Simulation summary

Formula  Space group  Case  experiment  Method  Result
Mg10Si3O14(OH)4  Pnn2  -  Mg10Si3O14(OH)4 (superhydrous B, Pnnm): formation enthalpy -9328 kJ/mol, or -2.762 eV/atom (298 K, drop-solution calorimetry)  revTPSS  E_form -2.5 eV atom⁻¹
Ba2YbTaO6  Fm-3m  -  -  PBE0  ε∞ 4.09
vacancy-ordered double perovskite rubidium hexabromotellurate(IV)  -  r2SCAN+rVV10 optimized structure  optical gap 2.07 eV (powder, UV-visible absorption edge)  G₀W₀@PBE  calculated band gap 3.1 eV
blue vitriol (CuSO4·5H2O)  -  r2SCAN+rVV10 optimized structure  -  PBEsol with its own U and V  calculated band gap 3.9 eV
apatite pentacalcium fluoride triphosphate  -  -  bulk modulus 98 GPa (fluorapatite)  r2SCAN+rVV10  B0 100 GPa
chalcopyrite zinc germanium diarsenide  -  -  -  vdW-DF3-opt2  shear modulus of a randomly oriented polycrystal 37.9 GPa; Young's modulus of a randomly oriented polycrystal 94.6 GPa; Poisson's ratio (polycrystalline average) 0.248; stiffness matrix element C11 96.8 GPa; stiffness matrix element C12 45.1 GPa; stiffness matrix element C13 45.7 GPa
Li2SO4·H2O  P21  -  volume 10.33 Å³/atom (diffraction)  PBEsol  V/N 10 A^3/atom
lanthanum(III) phosphate  P21/c  -  volume 12.79 Å³/atom (diffraction)  LDA  V/N 12 A^3/atom